First-principles data

According to DFT (r2SCAN), a neutral vacant francium site in PbFrF3 (No. 161) (30-atom cell) has a mean outward NN displacement Δr around the defect of 0.266 Å and a maximum host-atom displacement of 0.435 Å.
According to DFT (r2SCAN), Cl substituting for O (site 2 of 4) in Cu3V2O8 (P21/c) (1 in 16) (remark: not the ground state) has a lattice parameter a of 6.283 Å, a b-axis lattice constant of 8.064 Å, a c of 6.700 Å, an avg. dopant–NN distance (3 neighbors) of 2.302 Å and a per-atom volume change ΔV/V0 of 6.549 %.
At the DFT (r2SCAN) level, a neutral iron-on-calcium antisite in FeCa2SbO6 (No. 14) (40-atom cell) (remark: not the ground state) shows a mean outward NN displacement Δr around the defect of -0.048 Å and a maximum host-atom displacement of 0.335 Å.
According to DFT (r2SCAN), the neutral fluorine self-interstitial in cuprous hexafluoroantimonate (CuSbF6) (No. 148) (32-atom cell) has a maximum host-atom displacement of 0.564 Å.
At the r2SCAN+D3(BJ) level, a 2D slab of Ga4Se3S (No. 26) (2 layers) (remark: doubtful) shows an electron affinity (EA) of 3.8 eV.
At the DFT (PBEsol) level, a neutral vacant tantalum site (site 2 of 3) in PtRu6Ta5 (No. 12) (24-atom cell, from the pure elements) (remark: doubtful: it relaxed to a cell whose proportions differ from the given one's by over 8%) shows an E_f of 3.3 eV.
According to DFT (PBEsol), a manganese atom occupying a chromium lattice site (site 3 of 4) in Cr3TlSe5 (No. 2) (1 in 12) has a lattice parameter a of 3.626 Å, a b-axis lattice constant of 10.09 Å, a c of 11.21 Å, an avg. dopant–NN distance (6 neighbors) of 2.527 Å and a per-atom volume change ΔV/V0 of 0.075 %.
According to DFT (LDA), a zinc atom occupying an indium lattice site (site 2 of 3) in GaInN2 (No. 6) (1 in 6) (remark: doubtful: it includes the strain energy of another functional's geometry) has a substitution energy of 1.0 eV.
At the DFT (r2SCAN) level, the (010) surface of AgCuAu2Sn2 (Cmme) (19.9 Å film) shows a surface energy σ of 0.8 J/m².
According to HSE03, the (110) face of AlCr4 (No. 87) (18.1 Å film) (remark: doubtful: it includes the strain energy of another functional's geometry) has a surface energy σ of 3.7 J/m².
According to PET-OMAD-S (machine-learned potential), CaRuRhAs2 (I-4m2) (remark: doubtful: it relaxed to a cell whose proportions differ from the given one's by over 8%) has a formation energy per atom of -0.7 eV/atom.
At the mBEEF level, Pt5YMg4 (No. 123) shows an electronic DOS in a window of about ±0.2 eV centered on the Fermi energy of 0.253 states/eV per atom.
According to DFT (LDA), a 2D slab of C3NH5Br (No. 2) (1 layer) has a computed energy gap of 3.7 eV.
According to DD-r2SCANH, a rhodium atom occupying a silicon lattice site in β-lutetium disilicate (16.7% Rh) has a computed maximum gap around the Fermi energy of 4.605 eV, a computed HOMO-LUMO energy gap ΔEHL of 4.605 eV, a net spin magnetic moment per cell of 1 μB and a largest atomic spin magnetic moment of 0.547 μB. As measured, undoped Lu2Si2O7 (C2/m) has an optical gap of 7.15 eV (10 K, exciton peak in synchrotron VUV luminescence excitation).
At the DFT (r2SCAN) level, SnIrRuTi (No. 44) shows a Debye temperature from elastic constants of 386.8 K.
At the r2SCAN+rVV10 level, TeO2 (Fdd2) shows a formation energy per atom of -1.1 eV/atom. As measured, TeO2 (P41212) has a formation enthalpy of -322.6 kJ/mol (298 K).